Computed values

Experiment gives unstrained Ag1 Al1 O2 (Pna21) a volume of 12.73 Å³/atom (diffraction). mBEEF gives orthorhombic Ag1 Al1 O2 (#33) (+1.5% uniaxial strain along [001]) a cell volume per atom of 13 Å³/atom. DFT-r2SCAN gives rhombohedral Cu3 Nb1 S3 Se1 (#160) a hole effective mass (harmonic mean over directions) of 0.741 m_0. DFT-HSE06 predicts that tetragonal Al1 B2 N2 P1 (#119) (-3% uniaxial strain along [110]) has a calculated energy gap of 2.0 eV. mBEEF predicts that cubic Li1 Na1 S1 (#216) has a calculated direct gap Eg,dir of 4.373 eV. DFT-r2SCAN gives hexagonal Ce1 Cu1 Ge1 (#194) (-0.8% biaxial strain in the (0001) plane) a calculated energy gap of 0.0 eV. DFT-HSE06 predicts that C15 LaRu2 (#227) (remark: without LO-TO splitting) has a highest phonon wavenumber at q = 0 (without LO–TO splitting) of 229 cm^-1. PET-MAD-S 1.6 (machine-learned potential) gives CuAgGeS2Te (Cm) a Voigt–Reuss–Hill shear modulus of 19.32 GPa, an E_VRH of 52.04 GPa, a VRH Poisson's ratio of 0.347, a polycrystalline longitudinal elastic wave velocity vl of 3.964 km s⁻¹, a transverse elastic wave velocity in the polycrystal of 1.919 km s⁻¹ and an elastic Debye temperature θD of 225.8 K. DFT-PBEsol predicts that monoclinic Bi2 Mg1 O6 (#12) (remark: without LO-TO splitting) has a highest phonon wavenumber at q = 0 (without LO–TO splitting) of 672 cm^-1. DFT-PBEsol predicts that hexagonal Cu2 Si1 (#189) has a cell volume per atom of 12 Å³/atom. SG4 predicts that orthorhombic Cs3 O4 V1 (#44) has a calculated direct gap Eg,dir of 3.722 eV. PET-OMat-S+D3(BJ) (machine-learned potential) predicts that cubic C1 Te2 (#205) has a cell volume per atom of 34 Å³/atom. DFT-PBEsol predicts that rhombohedral Ni1 O1 (#166) (-0.75% uniaxial strain along [11-20]) has a net magnetic moment μ of 0.0 μ_B/atom. SevenNet-l3i5 (machine-learned potential) gives rhombohedral Ca1 Cd1 O2 (#166) a B0 of 109 GPa. BLYP predicts that cubic Au1 P1 Sr2 (#225) has a conduction-band effective mass of 0.16 m_0. rVV10 predicts that trigonal Se3 Te1 Ti1 W1 (#156) has a lowest optical phonon frequency at Γ (imaginary shown as negative) of 13.02 cm^-1. BEEF-vdW gives hexagonal As2 W1 (#187) a B0 of 102 GPa.